Calculated properties

At the MACE-MPA-0 (machine-learned potential) level, cubic perovskite CsSnCl3 shows a volume of 35.6 Å3/atom. As measured, it has a volume of 33.35 Å³/atom (diffraction).
At the r2SCAN meta-GGA level, Rb2AgBiBr6 (Fm-3m) shows a volume of 35.9 Å3/atom.
According to PET-MAD-S 1.6 (machine-learned potential), Pb4SnS3Se2 (I4/mmm) (+2% uniaxial strain parallel to [110]) has a volume of 28.0 Å3/atom.
At the PET-OMAD-S (machine-learned potential) level, Ta2Se3 (P2_1/m) ((100)-plane biaxial strain: -1.5%) shows a volume of 19.0 Å3/atom.
According to rev-vdW-DF2, TiAsSe4 (P2/m) has a volume of 22.6 Å3/atom.
At the r2SCAN meta-GGA level, Sc2TlInSe4 (P2/m) shows a volume of 25.8 Å3/atom.
At the r2SCAN meta-GGA level, TaNi (Pnma) shows a volume of 14.3 Å3/atom.
At the PET-OMat-S (machine-learned potential) level, Cu2GeS3 (Imm2) ((001)-plane biaxial strain: +1%) shows a volume of 18.9 Å3/atom.
According to MACE-MPA-0 (machine-learned potential), Ti2RuNiAs2 (I-42d) has a volume of 16.2 Å3/atom.
At the PET-OMat-S (machine-learned potential) level, ordered MnSe0.5S0.25Te0.25 (I-42m) (remark: not the ground state) shows a volume of 26.4 Å3/atom.
At the optPBE-vdW level, C12H4I4O2S4 (P-1) (external pressure of 3 GPa) shows a volume of 15.2 Å3/atom. In experiments on C12H4I4O2S4 (P-1) at ambient pressure, the volume is 17.76 Å³/atom (300 K, diffraction).
At the rev-vdW-DF2 level, MgGe5O6 (P4mm) (at 3 GPa) shows a volume of 13.6 Å3/atom.